Task: estimate the HSE06 result for NbW₂ (space group C2/m).
Answer: computed energy gap 0.00 eV

Task: estimate the r2SCANh result for Ag2CdSnSTe3 (space group Cm) (-3% uniaxial strain along [010], other dimensions held).
Answer: computed energy gap 0.75 eV

Q: What does QSGW give for InO₃Sc (space group Imma) (on the lattice of YScO3)?
A: The computed energy gap is 3.62 eV.

Task: estimate the evGW@r2SCAN result for AgCu₂PS₄ (space group Pmn2₁) (+0.8% uniaxial strain along [010]).
Answer: computed energy gap 2.22 eV

Q: What does r2SCAN give for 2H-gallium monoarsenide?
A: The computed energy gap is 0.97 eV.
When GaAs (phase not stated) is measured, the band gap is 1.43 eV (near room temperature).

Q: What does HSE06 give for anhydrous magnesium sulfate (space group Pmn2₁)?
A: The computed energy gap is 7.90 eV.

Q: What does HSE06 give for B5P3Sb2 (space group R3m) (+2% biaxial strain in the (0001) plane)?
A: The computed energy gap is 0.85 eV.

Task: estimate the HSE06 result for SeSr₄Te₃ (space group Cmmm).
Answer: computed energy gap 2.50 eV

Q: What does LDA give for ruthenium monosilicide (space group Pnma)?
A: The computed energy gap is 0.00 eV.
Experimentally, RuSi (P213) has a band gap of 0.26 eV (electrical transport).

Task: estimate the HISS+SOC result for H₂La₂SSe (space group P-3m1).
Answer: computed energy gap 3.32 eV

Q: What does HISS give for GeRu₄Si₃ (space group R3) (at 4 GPa)?
A: The computed energy gap is 0.95 eV.

Task: estimate the r2SCAN+D3(BJ) result for CuHfZr₂ (space group P4/mmm).
Answer: computed energy gap 0.00 eV

Task: estimate the r2SCAN+D3(BJ) result for Cu3Ge (space group Pm-3m).
Answer: computed energy gap 0.00 eV

Task: estimate the HSE06 result for H₆IrK₂Rb (space group Fm-3m).
Answer: computed energy gap 4.72 eV

Task: estimate the HSE06 result for AgIn₄Ni (space group P4/mmm) (at 1.5 GPa).
Answer: computed energy gap 0.00 eV

Q: What does HSE06 give for Co4NiPtGa6 (space group I4/mmm) (at 10 GPa)?
A: The computed energy gap is 0.00 eV.

Task: estimate the N12 result for Ni₄PtZr (space group F-43m).
Answer: computed energy gap 0.00 eV

Q: What does PBEsol give for MgPd2Ga (space group Cmcm)?
A: The computed energy gap is 0.00 eV.

Task: estimate the r2SCAN+rVV10 result for Ru₂TaW₃ (space group Cmmm) (on the lattice of TaW3Ag2).
Answer: computed energy gap 0.00 eV

Q: What does r2SCAN+D3(BJ)-ATM give for Hf₃In₂Ti₃ (space group C222)?
A: The computed energy gap is 0.00 eV.

Task: estimate the DD-r2SCANH result for Ga2O3 (space group Pbcn).
Answer: computed energy gap 5.40 eV
Measurements on Ga2O3 (β, monoclinic) find a band gap of 4.8 eV (approximate).

Task: estimate the HSE06 result for GaBiO4 (space group Cmmm).
Answer: computed energy gap 0.77 eV

Q: What does HSE06 give for AlAs₄In₄P (space group R3m) (-1% uniaxial strain along [11-20])?
A: The computed energy gap is 0.91 eV.

Task: estimate the HSE06 result for AlGa₂In₂P₅ (space group Imm2).
Answer: computed energy gap 2.26 eV

Task: estimate the PBEsol result for Cs₂I₂KNaO (space group Immm).
Answer: computed energy gap 1.63 eV

Q: What does HSE06 give for Pt2Mo-type Ni₂V (+3% uniaxial strain along [001], other dimensions held)?
A: The computed energy gap is 0.00 eV.

Task: estimate the HSE06 result for MgNOY (space group P4/mmm).
Answer: computed energy gap 2.20 eV

Task: estimate the r2SCAN result for Li₂O₄Rb₂Th (space group C2/m) (+0.75% biaxial strain in the (010) plane).
Answer: computed energy gap 4.19 eV

Task: estimate the r2SCAN result for AuK₃Se₂ (space group R-3c).
Answer: computed energy gap 2.53 eV

Task: estimate the PBEsol result for YLuNbAsO8 (space group I-4m2).
Answer: computed energy gap 3.98 eV

Task: estimate the M11 result for MgCaTe2 (space group P4/mmm).
Answer: computed energy gap 5.46 eV

Task: estimate the r2SCAN result for IrO₄Pd (space group Cmmm).
Answer: computed energy gap 0.00 eV